DFT results

crystal, space group, case, observed, method, result
hexagonal FeTe, P63/mmc, started as P63/mmc, "a = 3.8, c = 5.65 Å (NiAs type, composition may deviate from nominal); FeTe (P4/nmm): density 6.8 g/cm³", DFT (PBEsol), lattice constant a 4.010 Å; lattice constant c 4.976 Å; density 8.792 g/cm³; mean distance to the nearest neighbour 2.558 Å; shortest distance from Fe to another atom 2.488 Å
tetragonal Cd1 Se2 Sn1, P4mm, -, -, rev-vdW-DF2, lattice constant a 5.250 Å; lattice constant c 3.935 Å; density 5.956 g/cm³; mean distance to the nearest neighbour 2.771 Å
tetragonal Au2 S4 W1, P-42m, -, -, PBE+D3(BJ), lattice constant a 5.712 Å; lattice constant c 5.151 Å; density 6.975 g/cm³; mean distance to the nearest neighbour 2.330 Å; shortest distance from W to its first shell of neighbours 2.271 Å; longest distance from W to its first shell of neighbours 2.271 Å
Pt3IrSi4, Pm, -3% biaxial strain in the (001) plane, -, DFT (PBE), lattice constant a 5.386 Å; lattice constant b 3.502 Å; lattice constant c 6.195 Å; density 12.65 g/cm³; mean distance to the nearest neighbour 2.412 Å; shortest distance from Pt to its first shell of neighbours 2.400 Å
LaNi4Cu, P-6m2, -, -, DFT (PBEsol), lattice constant a 4.952 Å; lattice constant c 3.929 Å; density 8.700 g/cm³; mean distance to the nearest neighbour 2.499 Å; shortest distance from Ni to its first shell of neighbours 2.424 Å; longest distance from Ni to its first shell of neighbours 2.492 Å
monoclinic Ge1 In2 Na2 S6, Cc, -0.8% strain applied along the [001] axis, "Ge1 In2 Na2 S6 (Cc): a = 12.165, b = 7.821, c = 12.236 Å (single crystal, 293 K, single-crystal X-ray diffraction, on the paper's own axes); unstrained Ge1 In2 Na2 S6 (monoclinic, Cc): density 3.255 g/cm³ (from X-ray cell)", DFT (PBEsol), lattice constant a 12.07 Å; lattice constant b 7.925 Å; lattice constant c 12.17 Å; density 3.256 g/cm³; mean distance to the nearest neighbour 2.404 Å; shortest distance from Ge to its first shell of neighbours 2.214 Å
ZrSe2, P42/nmc, -, "ZrSe2 (hexagonal, P-3m1): density 5.48 g/cm³", DFT (PBEsol), lattice constant a 4.591 Å; lattice constant c 6.613 Å; density 5.936 g/cm³; mean distance to the nearest neighbour 2.672 Å
O3-sodium cobalt oxide, -, -, "a = 2.886, c = 15.587 Å (O3-type layered, 300 K, hexagonal setting, synchrotron powder XRD)", DFT (PBE), lattice constant a 2.933 Å; lattice constant c 15.60 Å; density 4.883 g/cm³; mean distance to the nearest neighbour 2.053 Å; shortest distance from Co to another atom 1.957 Å
B2 TiRu, -, -, a = 3.067 Å (B2), DFT (PBEsol), lattice constant a 3.045 Å; density 8.764 g/cm³; mean distance to the nearest neighbour 2.637 Å
monoclinic Co1 Cu5 O6 Sb1, Cc, -, -, PBE+U, lattice constant a 5.453 Å; lattice constant b 9.450 Å; lattice constant c 11.67 Å; β of the conventional cell 90.10 °
Pd3In2PCl, R3m, at 7.5 GPa, -, DFT (PBEsol), lattice constant a 5.556 Å; lattice constant c 13.57 Å; density 8.450 g/cm³; mean distance to the nearest neighbour 2.418 Å; shortest distance from Pd to its first shell of neighbours 2.258 Å; longest distance from Pd to its first shell of neighbours 2.798 Å
trigonal ordered Sn0.75Ge0.25S0.5Se1.5, P-3m1, -, -, PBE+D3(BJ), lattice constant a 3.742 Å; lattice constant c 23.69 Å; density 5.587 g/cm³; mean distance to the nearest neighbour 2.657 Å
orthorhombic Nb1 O6 Pb2 Sc1, Pmm2, +1.5% strain applied along the [010] axis, -, DFT (r2SCAN), lattice constant a 4.011 Å; lattice constant b 8.209 Å; lattice constant c 4.247 Å; density 7.697 g/cm³; mean distance to the nearest neighbour 2.045 Å; shortest distance from O to its first shell of neighbours 1.816 Å
SiGe, Imm2, -, -, DFT (PBE), lattice constant a 3.963 Å; lattice constant b 3.965 Å; lattice constant c 27.95 Å; density 3.808 g/cm³; mean distance to the nearest neighbour 2.414 Å; shortest distance from Si to another atom 2.386 Å
TaNi2, I4/mmm, at 10 GPa, "TaNi2 (Cr2Al type, I4/mmm) at ambient pressure: a = 3.16, c = 7.95 Å (X-ray powder diffraction)", DFT (PBEsol), lattice constant a 3.092 Å; lattice constant c 7.707 Å; density 13.45 g/cm³; mean distance to the nearest neighbour 2.532 Å; shortest distance from Ta to its first shell of neighbours 2.539 Å; longest distance from Ta to its first shell of neighbours 2.562 Å
trigonal I1 In2 P1, P3m1, at a pressure of 4.5 GPa, -, PBE+D3(BJ), lattice constant a 3.973 Å; lattice constant c 22.29 Å; density 6.335 g/cm³; mean distance to the nearest neighbour 2.811 Å; shortest distance from In to its first shell of neighbours 2.455 Å; longest distance from In to its first shell of neighbours 3.142 Å
monoclinic Al1 Ga5 N5 P1, Cm, -, -, DFT (PBE), lattice constant a 12.27 Å; lattice constant b 3.317 Å; lattice constant c 7.923 Å; density 5.108 g/cm³; mean distance to the nearest neighbour 1.989 Å; β of the conventional cell 106.1 °
tetragonal ordered Hf0.5Zr0.5C, P4/mmm, -2.4% strain applied along the [001] axis, -, DFT (PBEsol), lattice constant a 3.294 Å; lattice constant c 4.527 Å; density 9.930 g/cm³; mean distance to the nearest neighbour 2.264 Å; shortest distance from Zr to its first shell of neighbours 2.264 Å; longest distance from Zr to its first shell of neighbours 2.329 Å
hexagonal Mo2 Nb1 Se8 W1, P-6m2, -1.5% strain applied along the [1-100] axis, -, r2SCAN+rVV10, lattice constant a 3.313 Å; lattice constant c 26.15 Å; density 7.282 g/cm³; mean distance to the nearest neighbour 2.537 Å; shortest distance from Mo to its first shell of neighbours 2.526 Å; longest distance from Mo to its first shell of neighbours 2.539 Å
orthorhombic Al3 O9 Sc2 Y1, Cmmm, at a pressure of 6 GPa, -, DFT (PBE), lattice constant a 5.152 Å; lattice constant b 15.52 Å; lattice constant c 3.643 Å; density 4.605 g/cm³; mean distance to the nearest neighbour 1.920 Å; shortest distance from Al to its first shell of neighbours 1.803 Å
hexagonal cadmium sulfide (CdS), P6_3/mmc, -, "CdS (hexagonal, P63mc): density 4.8 g/cm³", DFT (PBE), lattice constant a 3.877 Å; lattice constant c 6.477 Å; density 5.690 g/cm³; mean distance to the nearest neighbour 2.763 Å; shortest distance from Cd to its first shell of neighbours 2.763 Å; longest distance from Cd to its first shell of neighbours 2.763 Å
cubic Al1 Bi2 O6 Ti1, Fm-3m, at a pressure of 6 GPa, -, DFT (r2SCAN), lattice constant a 7.638 Å; density 8.775 g/cm³; mean distance to the nearest neighbour 2.046 Å; shortest distance from O to its first shell of neighbours 1.873 Å; longest distance from O to its first shell of neighbours 1.946 Å; change in volume -2.782 %
BiFeO3, R3c, at 5 GPa, "BiFeO3 (rhombohedral R3c) at ambient pressure: density 8.33 g/cm³ (powder, X-ray density, XRD Rietveld); BiFeO3 (rhombohedrally distorted perovskite R3c) at ambient pressure: a = 5.58, c = 13.9 Å", DFT (PBEsol), lattice constant a 5.498 Å; lattice constant c 13.31 Å; density 8.941 g/cm³; mean distance to the nearest neighbour 2.000 Å
tetragonal Fe1 Ni3 Pd3 Pt1, P-4m2, -, -, DFT (PBE), lattice constant a 3.751 Å; lattice constant c 7.652 Å; density 11.51 g/cm³; mean distance to the nearest neighbour 2.652 Å; shortest distance from Pd to its first shell of neighbours 2.652 Å; longest distance from Pd to its first shell of neighbours 2.687 Å
orthorhombic Mo1 Re1 S3 Se1, Pmm2, "(010) biaxial strain, ε = -0.8%", -, rev-vdW-DF2, lattice constant a 3.135 Å; lattice constant b 12.57 Å; lattice constant c 5.487 Å; density 7.025 g/cm³; mean distance to the nearest neighbour 2.421 Å; shortest distance from Se to its first shell of neighbours 2.540 Å
orthorhombic Co3 Nb8 Zn1, C222, -, -, DFT (PBE), lattice constant a 4.970 Å; lattice constant b 8.852 Å; lattice constant c 8.764 Å
trigonal Hg1 Se3 Sn1, P3m1, +2.4% strain applied along the [11-20] axis, -, PBE+D3(BJ), lattice constant a 3.987 Å; lattice constant c 9.094 Å; density 7.270 g/cm³; mean distance to the nearest neighbour 2.712 Å; shortest distance from Sn to its first shell of neighbours 2.732 Å; longest distance from Sn to its first shell of neighbours 2.871 Å
SnPtTe4, P2/m, -, -, rev-vdW-DF2, lattice constant a 5.513 Å; lattice constant b 4.164 Å; lattice constant c 7.296 Å; density 8.171 g/cm³; mean distance to the nearest neighbour 2.789 Å; β of the conventional cell 90.70 °
wurtzite GaP, P63mc, -0.5% biaxial strain in the (0001) plane, "GaP (P63mc): a = 3.839, c = 6.34 Å (nanostructure, powder X-ray diffraction); unstrained GaP (F-43m): density 4.13 g/cm³ (theoretical density)", DFT (PBE), lattice constant a 3.864 Å; lattice constant c 6.409 Å; density 4.036 g/cm³; mean distance to the nearest neighbour 2.374 Å; shortest distance from Ga to its first shell of neighbours 2.374 Å; longest distance from Ga to its first shell of neighbours 2.392 Å
norsethite BaMgC2O6, R-3c, at a pressure of 4 GPa, "BaMgC2O6 (R-3c) at ambient pressure: a = 5.021, c = 33.581 Å (single crystal, 293 K, single-crystal X-ray diffraction); BaMgC2O6 (norsethite, R32) at ambient pressure: density 3.837 g/cm³", DFT (PBE), lattice constant a 5.020 Å; lattice constant c 32.95 Å; density 3.902 g/cm³; mean distance to the nearest neighbour 1.514 Å; shortest distance from O to its first shell of neighbours 1.293 Å; longest distance from O to its first shell of neighbours 1.293 Å
A15 Mo3Ir, -, -, a = 4.974 Å (A15), DFT (PBEsol), lattice constant a 4.940 Å; density 13.22 g/cm³; mean distance to the nearest neighbour 2.543 Å; shortest distance from Mo to its first shell of neighbours 2.470 Å; longest distance from Mo to its first shell of neighbours 3.025 Å
rhombohedral Ga1 P6 Sb1, R3m, "(0001) biaxial strain, ε = +2%", -, DFT (PBEsol), lattice constant a 7.413 Å; lattice constant c 9.599 Å; density 4.115 g/cm³; mean distance to the nearest neighbour 2.336 Å; shortest distance from Sb to its first shell of neighbours 2.630 Å; longest distance from Sb to its first shell of neighbours 2.796 Å